DFT results

mBEEF gives Hf3S4Se6Ti2 [#8] a theoretical Eg of 0.4 eV.
DFT-LDA predicts that NiRh2S4 [Fd-3m] has a theoretical Eg of 0.0 eV.
DFT (PBEsol) predicts that Ge4NbTi2Zr3 [#38] has a theoretical Eg of 0.0 eV.
r2SCAN-L predicts that InPS2Se2 [#5] has a theoretical Eg of 1.9 eV.
HSE06 hybrid DFT predicts that the (100) face of Mo3Ta3W2 [#71] (4.8 Å thin film) has a theoretical Eg of 0.0 eV.
DFT-LDA predicts that OSc3 [#182] has a theoretical Eg of 0.0 eV.
HSE06 hybrid DFT predicts that InNi2Y [#194] has a theoretical Eg of 0.0 eV.
r2SCAN meta-GGA gives EuH2 (europium dihydride) [#62] a theoretical Eg of 0.3 eV. Experimentally, it has a band gap of 1.85 eV (optical absorption).
HSE06 hybrid DFT predicts that ClHgI3In2Pb [#8] has a theoretical Eg of 1.5 eV.
HSE06 hybrid DFT gives the (110) face of Al5Ni2Pt2Rh [#123] (6.2 Å thin film) a theoretical Eg of 0.0 eV.
HSE06 hybrid DFT predicts that a (010) film of CaAgGe2 (about 8 Å thick (on the ordered crystal's own axes), with Cd for the outermost Ag) has a theoretical Eg of 0.0 eV.
HSE06 hybrid DFT gives coesite (silicon(IV) oxide) a theoretical Eg of 7.7 eV. In the lab, SiO2 (phase not stated) shows a band gap of 9.0 eV (300 K).
rMS-RPBEl gives Ti12Al6C5N [P-31m] a theoretical Eg of 0.0 eV.
HSE12s predicts that the (11-20) surface of Ga4AlN2P3 [R3m] (3.6 Å film) has a theoretical Eg of 3.2 eV.
r2SCAN+rVV10 gives ScSe4Te [#12] a theoretical Eg of 0.0 eV.
HSE06 hybrid DFT predicts that GePtRh [#216] has a theoretical Eg of 0.0 eV.
HSE06 hybrid DFT predicts that the (001) surface of V6W5Mo [Immm] (12.9 Å film) has a theoretical Eg of 0.0 eV.
r2SCAN meta-GGA predicts that Co3RuTa2 [#166] has a theoretical Eg of 0.0 eV.
HSE06 hybrid DFT gives the (001) face of CsGaHg2Se4 [#23] (9.1 Å thin film) a theoretical Eg of 2.7 eV.
r2SCAN+rVV10 gives the (110) face of MnGa2O4 (manganese gallium oxide) [#12] (11.5 Å thin film) (remark: not the ground state) a theoretical Eg of 0.7 eV.
optB88-vdW gives the (110) face of PS3Tl [#71] (10.2 Å thin film) a theoretical Eg of 1.8 eV.
HSE06 hybrid DFT predicts that AlAs3In4NSb [#8] has a theoretical Eg of 0.0 eV.
DFT (PBEsol) gives Ag3BaSb2 [#12] a theoretical Eg of 0.0 eV.
TM gives Cl6CsPbTl [#149] a theoretical Eg of 2.2 eV.